We ran DFT-r2SCAN on NaTlS3 [Cm] and found that its mean electronic relative permittivity is 5.797 and its long-wavelength refractive index (mean over directions) is 2.408.
We ran DFT-PBEsol on trinickel boride [R3̄c] (on the lattice of Ni3C) and found that its lowest optical phonon at the zone centre (negative if imaginary) is 52.97 cm⁻¹.
We ran optB88-vdW on Zn₃Al [C2/m] and found that its volume is 15.3 Å³/atom.
We ran WC on Sr4NiPtZn2N2 [I4/mmm] and found that its formation energy is -0.50 eV/atom.
We ran MACE-MPA-0 (machine-learned potential) on CsRbHOCl [P1] (+0.75% biaxial strain in the (001) plane) and found that its volume is 29.0 Å³/atom.
We ran HSE12 on ScPdAg [Cmcm] (on the lattice of ScPdZn) and found that its calculated band gap is 0.00 eV.
We ran PET-OMAD-S (machine-learned potential) on MgCd5Zn4Sn2 [I4/mmm] and found that its volume is 19.7 Å³/atom.
When BaSr₂Zn₃O₆ [C2] (at 4.5 GPa) is calculated with DFT-PBEsol, the lowest optical phonon at the zone centre (negative if imaginary) is 48.92 cm⁻¹, the mean electronic relative permittivity is 4.104 and the long-wavelength refractive index (mean over directions) is 2.026.
When La4Zn3Ga [R-3m] is calculated with DFT-PBEsol, the formation energy is -0.35 eV/atom.
We ran DFT-PBEsol on MgLi₂SiSe₄ [Pmn2₁] and found that its elastic Debye temperature is 228.2 K.
We ran DFT-r2SCAN on gallium sesquisulfide [Fddd] (remark: doubtful) and found that its mean electronic relative permittivity is 8.228 and its long-wavelength refractive index (mean over directions) is 2.868. As measured, Ga2S3 (γ, F-43m) has an electronic permittivity of 5.8 (298 K, infrared reflectivity).
When HfTiO [P3m1] is calculated with DFT-r2SCAN, the formation energy is -1.87 eV/atom.
When diruthenium trisilicide [I4/mmm] is calculated with r²SCAN+D3(BJ), the net magnetic moment is 0.25 μB/atom.
When bcc potassium metal is calculated with r²SCAN+rVV10, the volume is 74.5 Å³/atom. When it is measured, the volume is 71.77 Å³/atom (66 K, diffraction).
When lead hafnium oxide [R3m] (-1.5% biaxial strain in the (0001) plane) is calculated with DFT (LDA), the volume is 13.5 Å³/atom. When unstrained PbHfO3 (Pbam) is measured, the volume is 14.12 Å³/atom (diffraction).
When Al₃BP₃As [Pmm2] (-0.5% biaxial strain in the (001) plane) is calculated with DFT-PBEsol, the volume is 18.4 Å³/atom.